Computed values

[PBEsol] tetragonal MoTc2Si (P4/mmm, #123): cell volume per atom = 13.7 Å³/atom
[r²SCAN] cubic Zn4Ga3B3O13 (P-43n, #218): calculated direct gap Eg^dir = 3.08 eV
[r²SCAN] orthorhombic NaMgH3 (sodium magnesium hydride) (Pnma, #62): r2SCAN high-frequency relative permittivity = 3.34
[r²SCAN] ScMgB4 (P6/mmm), spin-orbit: if heavy: 300 K resistivity of 8-nm-wide square nanowires from r2SCAN, corrected for spin-orbit interaction where applicable = 20.3 μΩ-cm
[ensemble Monte Carlo (on r²SCAN's valleys corrected by HSE06)] tetragonal HgZn2Se3 (I-4m2, #119), bands: hse06, direction: fastest, kelvin: 300, field: 100, length: 50: electron peak velocity v_peak = 1.76 10⁷ cm/s, electric field to reach 90% of the maximum electron drift velocity = 15 kV/cm, field E_peak of maximum electron drift velocity = 19 kV/cm, (v_peak − vd(2E_peak))/v_peak for electrons = 33 %, drift velocity of electrons in an electric field of 100 kV/cm = 0.71 10⁷ cm/s, average carrier energy for electrons under a 100 kV/cm applied field = 1.202 eV
[r²SCAN+rVV10] monoclinic LiGaAs4 (P2_1/c, #14): calculated energy band gap = 1.01 eV
[r²SCAN] Ge3P4 (P-43m): crystallographic density Dx = 3.98 g cm⁻³, energy relative to the most stable decomposition products = 45 meV per atom, atomisation energy per atom = 3.57 eV atom⁻¹
[r²SCAN+U] Ca2AgNi2V3O12 (I41/acd), temperature: 300: 4-phonon to total scattering rate ratio τ_4ph⁻¹/τ_tot⁻¹ for heat-carrying modes (phonon BTE, r2SCAN+U, 300 K) = 8.0 %, Λ50 (r2SCAN+U phonon BTE, 300 K) = 31.0 nm
[r²SCAN] CeTaO4 (P21/c) (remark: the magnetic order is undecided): magnetic moment = 0.17 μ_B/atom
[r²SCANh] rhombohedral Ba2TiTa2O6(BO3)2 (R-3, #148): formation energy from the elements = -3.16 eV atom⁻¹
[Boltzmann equation in PET-MAD, on a structure that the potential relaxed and DFT didn't] orthorhombic BiRhTe (Pbca, #61), temperature: 300: MLIP-BTE fraction of phonon thermal conductivity arising from intermode tunneling at 300 K = 1.13 %, τ_4ph⁻¹/τ_tot⁻¹ for heat-carrying phonons at T = 300 K (machine-learned potential, Boltzmann equation) = 3.1 %, phonon mean free path at 50% cumulative lattice thermal conductivity at 300 K (BTE, machine-learning potential) = 117.3 nm, BTE-calculated a-axis lattice thermal conductivity κL at T = 300 K using a machine learning potential (MLP) = 8.87 W/(m·K), lattice thermal conductivity along the b axis at 300 K from the Boltzmann transport equation with a machine-learning potential = 8.62 W/(m·K), lattice thermal conductivity along the c axis at 300 K (BTE, MLIP) = 7.08 W/(m·K)
[r²SCAN] trigonal CuAu2Zn3 (P-3m1, #164): magnetic moment = 0.00 μ_B/atom
[r²SCAN+U] rhombohedral Mg3NiSi2O8 (R-3m, #166): crystallographic density Dx = 4.01 g cm⁻³, energy relative to the most stable decomposition products = 40 meV per atom
[r²SCAN] monoclinic NaBa2La2AsS4 (C2/m, #12): crystallographic density Dx = 4.34 g cm⁻³, energy relative to the most stable decomposition products = 63 meV per atom, atomisation energy per atom = 4.90 eV atom⁻¹
[r²SCAN+rVV10] chalcopyrite BeSiN2 (I-42d): magnetic moment = 0.00 μ_B/atom
[r²SCAN] trigonal CrUTiO6 (P312, #149): shear modulus = 77 GPa, Young's modulus = 206 GPa
[r²SCAN+rVV10] rhombohedral Si3BC3P (R3m, #160): bulk modulus K = 209 GPa
[r²SCAN] LiGa6Si (R-3m): cell volume per atom = 20.0 Å³/atom
[PBEsol] cubic ReBe3(111) surface (Pm-3m, #221): work function = 5.43 eV
[DD-r²SCANH] 3C-SiC (F-43m): minimum direct energy gap less the fundamental gap with the dielectric-dependent hybrid DD-r²SCANH = 3.51 eV
[r²SCAN+rVV10, from the Fermi surface] hexagonal Sc2SbTe (P6_3/mmc, #194): mean plasma frequency = 3.20 eV
[r²SCAN] NaCaTi2W2Co4GeAs5 (Pm): cell volume per atom = 17.2 Å³/atom
[r²SCAN] tetragonal Ca5Fe2N4 (P4/ncc, #130): calculated energy band gap = 0.67 eV
[HSE06] rhombohedral Al9Bi2Sb9 (R3m, #160): calculated energy band gap = 0.85 eV
[r²SCAN] Ti3Sb (Pm-3n), (100) surface: surface energy = 1.64 J/m^2
[r²SCAN+U] Ag2Zn2Fe(PO4)3 (C2/c): shear modulus = 45 GPa, Young's modulus = 122 GPa
[r²SCAN] monoclinic CoBO3 (C2/c, #15): cell volume per atom = 7.4 Å³/atom
[Meep, on r²SCAN with the gap of HSE06] rhombohedral Sc2Au2SnSi (R3m, #160): wire-grid polarisation extinction ratio for 365 nm light = 37.3 dB, wire-grid transmission for the passed polarisation at 365 nm = 64 %
[r²SCAN] alpha-Al2S3 (P61): formation energy from the elements = -1.24 eV atom⁻¹ [experimental value: formation enthalpy -724 kJ/mol (single crystal, 298 K)]
[r²SCAN] trigonal Mg15Ti2O14NF4 (P-3m1, #164): crystallographic density Dx = 3.65 g cm⁻³, energy relative to the most stable decomposition products = 28 meV per atom, atomisation energy per atom = 5.33 eV atom⁻¹, electronic density of states at the Fermi level N(EF) = 0.04 per eV per atom
[HSE06 with spin-orbit coupling] PbYBiZrO6 (P4bm): HSE06 band gap including spin-orbit coupling = 2.33 eV, HSE06 spin-splitting energy ΔE at the VBM = 0.000 meV, VBM k-linear spin-splitting strength (HSE06+SOC) = 0.00 eV Å, HSE06 Rashba fraction of the VBM spin texture = 0.00 %, spin splitting at the bottom of the conduction band with the HSE06 hybrid functional = 97 meV, linear-in-k spin-splitting parameter of the conduction band edge from HSE06 = 0.64 eV Å
[vdW-DF3-opt2] alpha-molybdenum ditelluride: formation energy from the elements = -0.26 eV atom⁻¹ [experimental value: MoTe2 (P21/m): formation enthalpy -84 kJ/mol, or -0.2902 eV/atom (powder, 298.15 K, quoted from O'Hare and Hope)]